r2SCAN run on Ti2WPd (space group P4/mmm), interstitial He finished: change in total cell magnetisation on addition of one helium atom = 0.00 μ_B
r2SCAN run on monoclinic ZnMoO4 (space group C2/m), (010) surface plane finished: surface energy = 0.3 J/m2
r2SCAN run on tetragonal InVO4 (space group I4_1/amd), (101) surface plane finished: surface energy = 0.8 J/m2
r2SCAN run on hexagonal Y2CTe (space group P6_3/mmc) finished: atomic volume = 22 A^3/atom
HSE06+D3 run on monoclinic As2S3 (space group P2_1/c) finished: calculated energy gap = 2.5 eV [experiment: band gap 2.5 eV (monoclinic)]
r2SCAN run on tetragonal Cu2BeGeSe4 (space group I-4) finished: atomic volume = 20 A^3/atom
r2SCAN+rVV10 run on monoclinic Rb2GeSe3 (space group C2/m) finished: calculated energy gap = 1.8 eV
r2SCAN+rVV10 run on orthorhombic In2Te3 (space group Imm2) finished: atomic volume = 36 A^3/atom [experiment: In2Te3 (F-43m): volume 35.18 Å³/atom (diffraction)]
r2SCAN run on cubic Gd6Zn23 (space group Fm-3m) finished: atomic volume = 17 A^3/atom
r2SCAN run on tetragonal Pd4Au3In (space group I4/mmm) finished: ΔEf = -0.3 eV/atom
r2SCAN run on Fe2VSe4 (space group C2/m) finished: maximum atomic magnetic moment μ_max = 3.22 μ_B, saturation magnetization = 0.00 T, magnitude of the spin polarization at the Fermi level = 0.00 %, ferromagnetic stabilization energy relative to the lowest competing magnetic order = -56 meV per magnetic atom
r2SCAN+rVV10 run on orthorhombic Hf4RhCu (space group Cmmm), (111) surface plane finished: surface energy = 2.4 J/m2
HSE06 run on triclinic ordered GaPTe0.125Se3.875 (space group P1) finished: calculated energy gap = 2.0 eV
r2SCAN+U ΔSCF, scaled to measurement run on monoclinic SrAlSiN3 (space group Cc) finished: estimated energy of the first Ce³⁺ 4f–5d absorption band = 2.86 eV
the study of doping limits (r2SCAN, against HSE06's band edges) run on trigonal GeO2 (space group P-31m) finished: p-type pinning level E_pin − E_VBM = 0.91 eV, n-type doping limit below the CBM = -1.23 eV
LDA run on B2 PdBe (space group Pm-3m) finished: ΔEf = -0.6 eV/atom
r2SCAN, against HSE06's band edges run on Sr2GeO4 (space group Pna21), interstitial Mg finished: energy separation between the deepest defect level and the nearest band edge = 1.49 eV
r2SCAN+rVV10 run on HfZr2C3 (space group P-3m1) finished: ΔEf = -1.1 eV/atom
r2SCAN run on hexagonal Li3LaPd2 (space group P6/mmm), (11-21) surface plane finished: surface energy = 0.8 J/m2
r2SCAN run on triclinic Sc23TcSe24S24 (space group P1) finished: volumetric mass density = 4.09 g/cm3, decomposition energy ΔEd (compound minus competing phases) = 94 meV/atom, E_coh = 4.83 eV/atom
r2SCAN run on Mg4TeSe3 (space group R3m), (10-116) surface, atoms: as cut finished: semilocal ionisation potential IP = E_vac − EV = 4.60 eV, electron affinity χ from a semilocal functional = 2.39 eV
r2SCAN+rVV10 run on monoclinic P4S5 (space group P2_1/m) finished: ΔEf = -0.2 eV/atom [experiment: P4S5 (P21): formation enthalpy -72.8 kcal/mol, or -0.351 eV/atom (298 K)]
HSE06 run on alpha-Ni2SiO4 finished: calculated smallest direct band-gap energy Eg,dir = 5.17 eV, volumetric mass density = 4.90 g/cm3, decomposition energy ΔEd (compound minus competing phases) = -11 meV/atom [experiment: density 4.933 g/cm³ (olivine, single crystal, 298 K)]
r2SCAN run on MgGeTeO6 (space group P42nm) finished: atomic volume = 10 A^3/atom